Simulation summary

Mn3C4Sb in C2/m, no. 12 by r2SCAN+rVV10 => formation energy 0.17 eV per atom
Fe3CoPt in Pnma, no. 62 by DFT-PBE => formation energy -0.05 eV per atom
RbPbCl3 in Pnma by r2SCAN+rVV10 => formation energy -1.80 eV per atom
Zr3Ti2Sn3 in P6_3/mcm, no. 193 by DFT-r2SCAN => formation energy -0.59 eV per atom
elpasolite Rb2NaYF6 in Fm-3m, no. 225 by DFT-r2SCAN => formation energy -3.58 eV per atom
CsPSO6 in P2_1/m, no. 11 by r2SCAN+rVV10 => formation energy -1.92 eV per atom
CoOsF6 in R-3, no. 148 by r2SCAN+U => formation energy -2.05 eV per atom
Lu2O3 in C2/m, no. 12 by DFT-PBE => formation energy -3.37 eV per atom [experiment: Lu2O3 (Ia-3): formation enthalpy -3.893 eV/atom (powder, 298 K, combustion calorimetry)]
ThFe3Ni2 in P6/mmm, no. 191 by DFT-r2SCAN => formation energy -0.11 eV per atom
SbSBr in Pnma, no. 62 by DFT-PBE => formation energy -0.45 eV per atom
Li11Sm2Ir3 in P4/mmm by DFT-r2SCAN => formation energy -0.17 eV per atom
Pb4IF7 in Cmcm, no. 63 by DFT-r2SCAN => formation energy -2.34 eV per atom